DFT results

Q: What does r²SCAN+rVV10 give for K3Ag3As2 (R-3m)?
A: The E_f is -0.42 eV/atom.

Task: estimate the PBEsol result for BaPt2B (P4/mbm).
Answer: E_f -0.52 eV/atom

Q: What does rev-vdW-DF2 give for In4NbMoS4 (Pm)?
A: The E_f is -0.68 eV/atom.

Experimentally, AgI (phase not stated) has a formation enthalpy of -61.87 kJ/mol, or -0.3206 eV/atom.
Task: estimate the HSE06+D3 result for tetragonal silver iodide (P4/nmm).
Answer: E_f -0.28 eV/atom

Q: What does r²SCAN+rVV10 give for Pb2(CN2)S (C2/m)?
A: The E_f is -0.18 eV/atom.

As measured, NaN3 (R-3m) has a formation enthalpy of 21.71 kJ/mol (298.15 K, evaluated thermochemical data).
Q: What does HSE06 give for rhombohedral sodium azide?
A: The E_f is -0.01 eV/atom.

Q: What does r²SCAN+rVV10 give for RaBa3Nb2O9 (P6_3/m)?
A: The E_f is -3.18 eV/atom.

Q: What does r2SCAN give for K2NbO3(OH) (P2_1)?
A: The E_f is -2.29 eV/atom.

Task: estimate the r2SCAN result for YCuAsI (P-3m1).
Answer: E_f -1.14 eV/atom

Task: estimate the r²SCAN+rVV10 result for K2GeSiSe4 (I-42m).
Answer: E_f -0.85 eV/atom

Q: What does r2SCAN give for Ca2PdH6 (Fm-3m)?
A: The E_f is -0.45 eV/atom.

Q: What does r2SCAN give for SrCdAsH (P4/nmm)?
A: The E_f is -0.73 eV/atom.

Task: estimate the r2SCAN result for Li2MgH4 (Cmmm).
Answer: E_f -0.34 eV/atom

Q: What does r2SCAN give for Sc16O21 (P-1)?
A: The E_f is -3.61 eV/atom.

Task: estimate the PBE result for MgPt4In4 (R-3m).
Answer: E_f -0.52 eV/atom

Task: estimate the r2SCAN result for Sr3Ga2N2H (I4/mmm).
Answer: E_f -0.65 eV/atom

Task: estimate the r2SCAN result for SrPdS (Cmcm).
Answer: E_f -1.41 eV/atom

Task: estimate the PBEsol result for Rb2AuTl (Fm-3m).
Answer: E_f 0.12 eV/atom

Q: What does r2SCAN give for NaNbWO6 (R3)?
A: The E_f is -2.54 eV/atom.

Task: estimate the PBEsol result for PbZn2S2 (P3m1).
Answer: E_f -0.55 eV/atom

Q: What does r2SCAN give for CaTl5PbH (P4/nmm)?
A: The E_f is -0.20 eV/atom.

Q: What does HSE06 give for MoF3 (R-3c)?
A: The E_f is -2.56 eV/atom.

Q: What does r2SCAN give for HgNbO3 (I4_122)?
A: The E_f is -2.15 eV/atom.

Q: What does r2SCAN give for potassium aluminum molybdate (P-4)?
A: The E_f is -2.30 eV/atom.

Task: estimate the r²SCAN+rVV10 result for KCdSb (P6_3/mmc).
Answer: E_f -0.49 eV/atom

Task: estimate the r²SCAN+rVV10 result for BaMg4Hg5 (R-3m).
Answer: E_f -0.34 eV/atom

Task: estimate the r²SCAN+rVV10 result for Li4Ir2PdPt2 (R-3m).
Answer: E_f -0.33 eV/atom

Task: estimate the r2SCAN result for Cs2Pb2Si4O11 (P1).
Answer: E_f -2.52 eV/atom

Q: What does r2SCAN give for K2Al2Si3O10 (Fdd2)?
A: The E_f is -3.01 eV/atom.

Task: estimate the PBEsol result for LiYCu2P2 (P-3m1).
Answer: E_f -0.86 eV/atom

Measurements on Zr3Al2 (P42/mnm) find a formation enthalpy of -245 kJ/mol, or -0.5079 eV/atom (tetragonal Al2Zr3 type (tP20), 298 K, solution calorimetry in liquid Al).
Task: estimate the r2SCAN result for Zr3Al2 (P4_2/mnm).
Answer: E_f -0.44 eV/atom

Task: estimate the LDA result for ZrTi2Tc2 (I4/mmm).
Answer: E_f -0.38 eV/atom